How well do first-principles methods describe xenotime HoPO4?

Volume: calculated: DFT (PBE) 12.12 Å³/atom; r2SCANh 11.69 Å³/atom; DFT (LDA) 11.35 Å³/atom; DFT (PBEsol) 11.7 Å³/atom; vdW-DF2 12.55 Å³/atom; optB88-vdW 11.95 Å³/atom; PBE0 11.8 Å³/atom; r2SCAN+D3 11.66 Å³/atom; DFT (r2SCAN) 11.76 Å³/atom; r2SCAN0 11.6 Å³/atom; r2SCAN, at 300 K with vibrations 11.85 Å³/atom; hybrid DFT (HSE06) 11.81 Å³/atom; HSEsol 11.51 Å³/atom; rVV10 12.14 Å³/atom | lab: 11.86 Å³/atom (diffraction)
Bulk modulus: calculated: MS2, Reuss's bound, as under hydrostatic pressure 148 GPa; revPBE+D3 148 GPa; DFT (LDA) 173 GPa; HSEsol 165 GPa; PBE, Reuss's bound, as under hydrostatic pressure 133 GPa; SCAN, Reuss's bound, as under hydrostatic pressure 146 GPa; optB88-vdW 152 GPa; DFT (r2SCAN) 159 GPa; DFT (PBEsol) 155 GPa; BEEF-vdW 135 GPa; RPBE 121 GPa; hybrid DFT (HSE06) 151 GPa; PBE0 152 GPa; RPBE, Reuss's bound, as under hydrostatic pressure 114 GPa | lab: 152 GPa (zircon, single crystal, 300 K, high-pressure single-crystal XRD)
Formation energy: calculated: PBE0 -3.212 eV/atom; DFT (LDA) -3.432 eV/atom; DFT (PBEsol) -3.141 eV/atom; revTPSS -3.07 eV/atom; r2SCAN+D3 -3.37 eV/atom; optB88-vdW -3.25 eV/atom; SCAN -3.336 eV/atom; PBE+D3 -3.102 eV/atom; RPBE -2.843 eV/atom; hybrid DFT (HSE06) -3.198 eV/atom; B3LYP -3.275 eV/atom; DFT (r2SCAN) -3.333 eV/atom; DFT (PBE) -3.026 eV/atom; vdW-DF2 -3.189 eV/atom | lab: -1972 kJ/mol, or -3.406 eV/atom (formation enthalpy, powder, 298.15 K, oxide-melt solution calorimetry)
Lattice constant a: calculated: DFT (PBE) 6.945 Å; hybrid DFT (HSE06) 6.882 Å; r2SCAN+D3 6.839 Å; DFT (LDA) 6.776 Å; BEEF-vdW 6.956 Å; PBE0 6.879 Å; RPBE 7.036 Å; revPBE+D3 6.881 Å; DFT (r2SCAN) 6.862 Å; AM05 6.877 Å; B3LYP 6.925 Å; r2SCAN0 6.83 Å; vdW-DF2 6.996 Å; SCAN 6.835 Å | lab: 6.877 Å (xenotime, single crystal, single-crystal X-ray diffraction)
Poisson's ratio: calculated: r2SCAN+D4 0.309; DFT (r2SCAN) 0.309; rVV10 0.309; PBE0 0.304; LAK 0.314; revPBE 0.294; optB86b-vdW 0.311; revTPSS 0.308; DFT (LDA) 0.316; DFT (PBE) 0.301; BEEF-vdW 0.298; AM05 0.305; DFT (PBEsol) 0.309; hybrid DFT (HSE06) 0.303 | lab: 0.299 (polycrystal, 98% dense)
Highest zone-center phonon (calculated without LO-TO splitting): calculated: rVV10 995 cm⁻¹; hybrid DFT (HSE06) 1077 cm⁻¹; PBE0 1077 cm⁻¹; RPBE 994 cm⁻¹; optB86b-vdW 1030 cm⁻¹; DFT (LDA) 1069 cm⁻¹; DFT (PBE) 1014 cm⁻¹; vdW-DF3-opt2 1032 cm⁻¹; revTPSS 1039 cm⁻¹; rev-vdW-DF2 1028 cm⁻¹; MS2 1054 cm⁻¹; DFT (PBEsol) 1042 cm⁻¹; vdW-DF-cx 1038 cm⁻¹; DFT (r2SCAN) 1062 cm⁻¹ | lab: 1055 cm⁻¹ (295 K, micro-Raman); 1057 cm⁻¹ (Raman)